Simulation summary

According to DFT-PBE, alpha-sodium vanadium trioxide (-1% biaxial strain in the (001) plane) has a volume of 15 Å³ per atom. When unstrained NaVO3 (Cc) is measured, the volume is 13.74 Å³/atom (diffraction).